Computed values

Formula; Space group; Case; Functional; Remark; Result; experimental value
Nb2WO8; Cm; -; LDA+U; -; computed E_g 1.70 eV; -
RbMgAsBr6; P312; -; DFT-r2SCAN; -; highest Γ-point phonon frequency of the simulation cell 264.4 cm⁻¹; -
NiZnTe; F-43m; -; MACE-MPA-0 (machine-learned potential); -; V/N 18.2 A^3/atom; -
MgSc2In; Pmmm; -; DFT-r2SCAN; -; "frequency of the lowest Γ-point optical mode (negative values denote imaginary frequencies) 120.6 cm⁻¹; dimensionless electron–phonon coupling λ_el-ph 0.255; electron MFP at 300 K 6.961 nm"; -
Ge3C; P63mc; -; DFT-PBEsol; -; V/N 17.0 A^3/atom; -
SrRuTeO6; P312; pressurized to 10 GPa; r2SCAN+D3(BJ); -; computed E_g 0.33 eV; -
titanium orthosilicate; I-4; -; rigid-ion Morse (force field); without LO-TO splitting; highest optical phonon frequency at Γ 1057 cm⁻¹; -
2-MnP4; P-1; +2% biaxial strain in the (010) plane; DFT-PBEsol; -; "E(ε) − E(0) 13.87 meV/atom; direction-averaged in-plane stress σ_ip (positive for tension) 7.505 GPa"; -
arsenic sulfoiodide; P21/m; -; PBEsol+D3(BJ); without LO-TO splitting; highest optical phonon frequency at Γ 321 cm⁻¹; -
Ti3WZn2; P4/mmm; -; DFT-HSE06; -; density of states N(E) averaged over approximately E_F ± 0.4 eV 0.611 states/eV per atom; -
Ba3Ga2O6; I4/mmm; on the lattice of Sr3Ga2O6; DFT (LDA); -; frequency of the lowest Γ-point optical mode (negative values denote imaginary frequencies) 68.91 cm⁻¹; -
RbCsZnO2; I4mm; -; DFT-PBEsol; without LO-TO splitting; highest optical phonon frequency at Γ 761 cm⁻¹; -
RbAg3Te2; P-3m1; ε_biax = -0.8% in the (0001) plane; DFT-PBEsol; -; computed min. direct gap 1.785 eV; -
Au2AlGaS4; I-4; -; DFT (LDA); -; computed min. direct gap 0.258 eV; -
HgAl4As4S; R3m; using the HgGa4As4S cell parameters; DFT-HSE06; -; computed min. direct gap 1.994 eV; -
NaLiZnSiSe4; Pc; -; DFT-HSE06; -; ΔE_f -0.93 eV/atom; -
RhGe2; I4/mcm; -; MS-B86bl; -; V/N 15.5 A^3/atom; -
Rh2PdSi2; P4/mbm; -; DFT-r2SCAN; -; "basal-plane resistivity due to electron-phonon scattering at 300 K 22.56 uOhm cm; phonon-limited resistivity along the c axis at 300 K 12.61 uOhm cm; dimensionless electron–phonon coupling λ_el-ph 0.349; electron MFP at 300 K 8.319 nm"; -
Ag2CdSiS4; Pmn21; ε_biax = -1.2% in the (010) plane; DFT (LDA); -; computed min. direct gap 0.879 eV; unstrained Ag2CdSiS4 (Pmn21): band gap 2.56 eV (powder, diffuse reflectance)
RbKMg2Sb2; P4mm; -; DFT-r2SCAN; -; computed E_g 1.60 eV; -
MnCuGa; P63/mmc; -; vdW-DF; -; net spin moment 0.95 Bohr magnetons per atom; -
aluminium antimonide; -; +2.4% (110) biaxial strain, out-of-plane dimension fixed; N12-SX; -; computed min. direct gap 1.885 eV; unstrained AlSb (F-43m): smallest direct gap 2.2 eV (Gamma-point gap)
La2SrSnO6; R-3; -; DFT-r2SCAN; -; Debye temperature derived from elastic moduli 377.8 K; -
hafnium zirconate; I-4m2; ε_biax = -1.5% in the (001) plane; DFT-PBEsol; -; "frequency of the lowest Γ-point optical mode (negative values denote imaginary frequencies) 109.3 cm⁻¹; average lattice thermal conductivity at 300 K 8.360 W/(m·K); 300 K lattice thermal conductivity (LTC) transverse to the c axis 10.47 W/(m·K); lattice thermal conductivity κ_L along c at 300 K 4.136 W/(m·K); isotopically pure lattice thermal conductivity κ_pure at 300 K, averaged over x, y and z 8.395 W/(m·K)"; -